Zr6ON [R-3, rhombohedral], (10-11) face by DFT (r2SCAN) → work function Φ 3.36 eV
MgGa2GeN4 [Pmn21, orthorhombic] by r2SCAN+rVV10 → density 5.27 g/cc, E_hull (compound itself excluded from the hull) 4 meV/atom, cohesive energy 4.62 eV/atom
NiGa15Si8Te8 [C2, monoclinic] by r2SCAN+rVV10 → enthalpy of formation -0.14 eV/atom
anatase-type ZrO2 by evGW0 from r2SCAN → minimum direct band gap (evGW0) 6.67 eV; vs measured: ZrO2 (monoclinic, P21/c): smallest direct gap 5.3 eV (electron energy loss spectroscopy)